With GGA-PBEsol, we obtain for a rock-salt NZr(110) slab in No. 225 (8.1 Å thick film) a density of states within about 0.2 eV of the Fermi level of 0.526 states/eV per atom.
With PBEsol+D3, we obtain for a neutral Va(Ga) center (site 2 of 4) in As3Ga4P in No. 8 (vs. pure elements, 32 atoms/cell) (remark: doubtful: it includes the strain energy of another functional's geometry) a formation energy of 3.2 eV.
With GGA-PBE, we obtain for CaCu5-type LaNi5 (remark: doubtful: it includes the strain energy of another functional's geometry) a formation energy of -0.2 eV/atom. Experiment gives LaNi5 (P6/mmm) a formation enthalpy of -161.4 kJ/mol (298 K, Al solution calorimetry).
With HSE06@PBE, we obtain for a sheet of GaTe a theoretical band gap of 2.1 eV.
Calculations on the (11-20) surface of PdNi in R-3m (5.3 Å film) with GGA-PBEsol yield a mean distance to the nearest neighbour of 2.459 Å, a distance between the film's outermost nuclei of 4.060 Å and a shortest distance between two atoms of 2.411 Å.
Calculations on a neutral Au(Na) center in AuMgNa4 in No. 97 (24-atom supercell) with GGA-PBEsol yield a mean outward shift of the defect site's first shell of neighbours of -0.090 Å and a largest shift of a host atom of 1.011 Å.
With DFT-LDA, we obtain for a freestanding sheet of Se4TaW in No. 12 (2-layer slab) a work function of 5.6 eV.
Calculations on As2GaIn2P in No. 119 with rSCAN yield a theoretical band gap of 0.3 eV.
With r²SCAN, we obtain for InSb in Pa-3 a volume of 32 Å³/atom. Experimentally, InSb (F-43m) has a volume of 33.85 Å³/atom (diffraction).
With PET-MAD-S 1.6 (machine-learned potential), we obtain for Mg2CuAuF6 in Fm-3m a formation energy of -2.5 eV/atom.
Calculations on Mo2ReS6 in No. 8 with PBE+D3(BJ) yield a mean distance from Mo to its 6 nearest neighbours of 2.406 Å.
With TPSS, we obtain for a Ga(Sn) center in GeN4SiSn in No. 9 (1 out of 4) a net spin moment of the cell of 0.998 μB and a largest spin moment on one atom of 0.127 μB.
Calculations on a R-Nb2O5(100) slab (19.3 Å thick film) with DFT-LDA (remark: doubtful: it includes the strain energy of another functional's geometry) yield a surface energy of 1.0 J/m2.
With GGA-PBE, we obtain for a Pt2Si2TiZr(100) slab in No. 31 (5.8 Å thick film) a surface energy of 2.2 J/m2.
With PET-OMat-S (machine-learned potential), we obtain for W substituting for Hf (site 5 of 5) in Hf7TiC4N4 in Pmm2 (1 in 14) a substitution energy of 3.3 eV.
With PET-OMat-S (machine-learned potential), we obtain for Ge3C in P3m1 a formation energy of 0.6 eV/atom.
Calculations on a neutral Va(Se) center (site 2 of 3) in a sheet of SSeZr (24-atom supercell) with DFT-LDA yield a work function of 5.2 eV.
With PBE+D3(BJ), we obtain for a freestanding sheet of MoS4Ta in No. 12 (1 layer thick) a mean distance to the nearest neighbour of 2.426 Å, a height between the outermost atoms of 3.134 Å, a lattice constant a of 3.245 Å and a lattice constant b of 5.626 Å.
With SevenNet-0+D3(BJ) (machine-learned potential), we obtain for a sheet of ZrSnS4 in P2/m (1 layer) a cleavage energy of 0.3 J/m2.
With GGA-PBE, we obtain for the (110) surface of rock-salt BaSe in Fm-3m (14.1 Å film) a surface energy of 0.6 J/m2.
Calculations on Cd substituting for Al in alpha-AlF3 in R-3c (1 in 8) with MACE-MPA-0 (machine-learned potential) yield a substitution energy of 7.1 eV.
Calculations on the (110) surface of AgPb in Pm-3m (15.5 Å film) with revPBE yield a density of states within about 0.2 eV of the Fermi level of 0.461 states/eV per atom.
Calculations on Ca2ClSb in No. 156 with PET-MAD-S 1.6 (machine-learned potential) yield a formation energy of -1.7 eV/atom.
With GGA-PBEsol, we obtain for a neutral Va(Al) center in AlInO3 in No. 155 (40-atom supercell) a mean outward shift of the defect site's first shell of neighbours of 0.225 Å and a largest shift of a host atom of 0.269 Å.
With PET-MAD-S 1.6+D3(BJ) (machine-learned potential), we obtain for Cl4Hf in No. 13 a volume of 27 Å³/atom. In experiments on it, the volume is 27.35 Å³/atom (diffraction).
Calculations on an O4TiZr(010) slab in No. 7 (5.0 Å thick film) with MACE-MPA-0 (machine-learned potential) yield a surface energy of 0.7 J/m2.
With PET-OMat-S+D3(BJ) (machine-learned potential), we obtain for GaInSe2 in No. 160 a shear modulus (Hill average) of 17.41 GPa, a Young's modulus (Hill average) of 43.82 GPa, an elastic constant C11 of 74.03 GPa, an elastic constant C12 of 23.09 GPa, an elastic constant C13 of 11.49 GPa and an elastic constant C33 of 44.40 GPa.
Calculations on BaCa2S3 in No. 164 with PBE+D4 (remark: doubtful: it includes the strain energy of another functional's geometry) yield a formation energy of -2.2 eV/atom.
With GGA-PBEsol, we obtain for Ge4HfNi4Pd2V in No. 107 a formation energy of -0.4 eV/atom.
With AM05, we obtain for an AsIn3PSb(100) slab in No. 44 (8.6 Å thick film) (remark: doubtful: it includes the strain energy of another functional's geometry) a surface energy of 0.4 J/m2.
With PBE+D3(BJ), we obtain for a Zn(Al) center in rock-salt AlAs (12.5% Zn-doped) (remark: doubtful: the k-mesh, or the interpolation on it, may be too coarse) a density of states within about 0.4 eV of the Fermi level of 0.399 states/eV per atom.
With DFT-LDA, we obtain for the (11-20) surface of TaNbN2 in P-6m2 (5.8 Å film) a work function of 4.4 eV.